Calculated properties

crystal; symmetry; case; experiment; functional; remark; CBM depth below vacuum [eV]
InN; -; (110)-cut slab, about 11 Å thick, with Ga for the outermost In; -; LAK; -; 5.09
CsCuO; Cmcm; (100) facet, 5.9 Å film; -; PBEsol; -; 1.20
zinc blende AlP; F-43m; (110) facet, 11.7 Å film; -; LDA; -; 4.82
InSb3Se4S2; -; free-standing 2D crystal; -; HSE06; doubtful; 4.40
ZrSn2S6; C2/m; free-standing 2D crystal, 2 layers; -; HSE06@PBE; -; 5.35
α-quartz GeO2; P3221; (0001) surface, 7.6 Å film; -; PBE0@PBE; -; 4.57
Si3Ge2Sn; P3m1; (11-20) surface, 8.1 Å film, hydrogen-capped; -; HSE06; -; 3.19
Pb3S2Se; Immm; (001) surface, 12.7 Å film; -; PBEsol; -; 3.62
Cs2TiCl4Br2; Imm2; (110) facet, 12.0 Å film; -; PBEsol; -; 4.37
SnSb2S2Te2; -; neutral S-on-Te antisite (next to 3 Sb) in a sheet, under -0.5% of biaxial strain in its plane, 28-atom cell; -; PBE; doubtful; 4.18
pyrite-type PtP2; Pa-3; (001) facet, 5.7 Å film; -; PBEsol; -; 4.93
CdI2-type HfS2; -; free-standing 2D crystal, 5 layers; -; PBE0@PBE; -; 4.56
hexagonal La2O3; P-3m1; (0001) facet, 6.0 Å film; La2O3 (P-3m1): electron affinity 1.9 eV; HSE06@PBE; -; 1.26
rutile-type CrO2; -; (001) facet, 7.3 Å film; -; WC; -; 6.23
HfTiO4; P21/m; (010) facet, 7.3 Å film; -; PBEsol; -; 3.98
rock salt MgTe; -; (001) facet, 11.9 Å film; -; HSEsol; -; 4.16
zinc blende GaN; F-43m; (110) facet, 9.7 Å film; GaN (P63mc): electron affinity 4.1 eV (n-type); PBE; -; 4.28
2H-WTe2; -; free-standing 2D crystal, 2 layers; -; rev-vdW-DF2; -; 3.84
In2SeS; P-3m1; free-standing 2D crystal, 2 layers; -; PBE+D3; -; 4.80
In2NAs; P3m1; (11-20) facet, 3.9 Å film; -; PBEsol; -; 3.78
WS2; P63/mmc; free-standing 2D crystal, 3 layers; WS2 (R3m): electron affinity 3.62 eV (film, 1 layer, inverse photoemission with UPS); r2SCAN; -; 4.05
RuAs4; P21/c; (010) surface, 10.2 Å film; -; PBEsol; -; 4.76
B2NP; R3m; (11-20) surface, 8.7 Å film; -; LAK; -; 4.29
HfSnO4; Cmmm; (100) facet, 16.9 Å film; -; PBEsol; -; 6.00